Computed values

Calculations on the (001) facet of Gd2S3-type yttria (12.8 Å film) with HSEsol yield a calculated lowest direct bandgap of 4.028 eV. In experiments on bulk Y2O3 (cubic, Ia-3), the band gap is 5.6 eV.

Calculations on a neutral Cu interstitial in BaAg2CuF8 [I-4] (24-atom cell, from the pure elements) with DFT (LDA) (remark: doubtful: it includes the strain energy of another functional's geometry) yield a formation energy E_f of -1.60 eV.

With DFT-HSE06, we obtain for LaLuO3 [R-3] a calculated band gap Eg of 5.46 eV. In experiments on LaLuO3 (Pnma), the optical gap is 5.6 eV (at an unstated temperature, on a single crystal).

Calculations on the (11-20) surface of MgPb3S4 [R-3m] (8.1 Å film) with DFT-HSE06 yield a mean nearest-neighbor separation of 2.618 angstrom, a film thickness t from the outermost nuclear positions of 6.712 angstrom and a minimum atomic pair distance r_min of 2.459 angstrom.

With MACE-MPA-0 (machine-learned potential), we obtain for the (100) facet of Fe4ZnGa [C2/m, #12] (3.5 Å film) a γ_surf of 2.25 J/m^2.

Calculations on a neutral Ru antisite on the Y site (RuY) (14-fold site) in Y4RuPt3 [P4/mmm, #123] (32-atom cell, from the pure elements) with DFT-r2SCAN yield a formation energy E_f of 3.76 eV.

With DFT-r2SCAN, we obtain for Al at the Ga position (AlGa) in SrMgZnGa2 [I-4m2, #119] (10% Al) an average DOS within approximately ±0.4 eV of the Fermi level of 0.398 states/eV per atom.

Calculations on the (110) facet of Ag8In3 [C2/m, #12] (3.7 Å film) with DFT-r2SCAN yield a mean nearest-neighbor separation of 2.835 angstrom, a film thickness t from the outermost nuclear positions of 3.286 angstrom and a minimum atomic pair distance r_min of 2.800 angstrom.

With DFT-PBEsol, we obtain for the (11-20) facet of Ho2CF2 [P-3m1, #164] (7.2 Å film) an ionisation energy of 2.82 eV.

With DFT-HSE06, we obtain for Ni at the Al position (NiAl) in Au5Ag5Al2 [C2/m, #12] (1 in 6) an average DOS within approximately ±0.4 eV of the Fermi level of 0.247 states/eV per atom.

With DFT-PBEsol, we obtain for Ge2SnSiO8 [Imm2, #44] a directionally averaged hole effective mass (harmonic mean) of 1.312 m0, a Voigt–Reuss–Hill shear modulus of 122.7 GPa, a VRH Young's modulus of 312.5 GPa, a highest phonon frequency at q = 0 for the cell used in the calculation of 849.1 cm^-1, an enthalpy of mixing ΔH_mix from the I41md end members GeSiO4 and GeSnO4 of 37.85 meV/atom and a νH of 0.273.

With DFT-r2SCAN, we obtain for Cu11Ga3 [Pm, #6] an a of 4.463 angstrom, a length of lattice vector b of 4.191 angstrom and a c lattice constant of 9.273 angstrom.

With r²SCAN+D3(BJ), we obtain for a freestanding sheet of Nb3SBr7 [P3m1, #156] (2 layers) an energy of cleavage of 0.35 J/m^2.

With DFT-PBEsol, we obtain for La2Rh4Ge3Si [P-4m2, #115] an average DOS within approximately ±0.4 eV of the Fermi level of 0.600 states/eV per atom.

With PBEsol+DMFT, we obtain for BaFeRhP2 [I-4m2, #119] a largest persistent d-electron local moment in the paramagnet of 0.204 Bohr magnetons, a maximum short-time (τ = 0) d-shell moment of 1.752 Bohr magnetons and a quasiparticle mass enhancement of 1.214.

Calculations on a neutral Ge antisite on the C site (GeC) (next to 4 Ge) in ordered Sn0.5Ge2.5C [P1, #1] (32-atom cell, from the pure elements) with DFT-HSE06 (remark: doubtful: it includes the strain energy of another functional's geometry) yield a formation energy E_f of -1.55 eV.